{"formula": "monoclinic Th(CO3)(OH)2", "sg": "P21, monoclinic", "xc": "HSE06", "theoretical lowest direct bandgap [eV]": 6.66}
{"formula": "orthorhombic SeO2", "sg": "Pna21, orthorhombic", "xc": "r2SCAN+rVV10", "volume per atom [Å³/atom]": 15, "experimental value": "SeO2 (P42/mbc): volume = 14.65 Å³/atom (173 K, diffraction)"}
{"formula": "IrWTe4", "sg": "Pmn21", "xc": "r2SCAN+rVV10", "ΔHf [eV per atom]": -0.1}
{"formula": "Ba4La8Zn3FeO20", "sg": "P-42m", "case": "neutral Zn vacancy, Zn-rich", "xc": "r2SCAN+U", "E_f [eV]": 1.8}
{"formula": "tetragonal Ca10Sb2Te7", "sg": "I-4m2, tetragonal", "xc": "HSE06", "theoretical lowest direct bandgap [eV]": 1.18}
{"formula": "Cs3NaCd4Te6", "sg": "F222", "case": "(133) surface", "xc": "r2SCAN+rVV10", "surface formation energy [J/m²]": 0.3}
{"formula": "Rb7Bi4Hf3TaO18", "sg": "Pm", "xc": "r2SCAN", "dominant facet family's share of the equilibrium crystal shape (ECS) area [%]": 66}
{"formula": "hexagonal Pb2Zr3Sc2B8", "sg": "P-6m2, hexagonal", "xc": "PBEsol", "rigidity modulus [GPa]": 99, "Young modulus [GPa]": 238}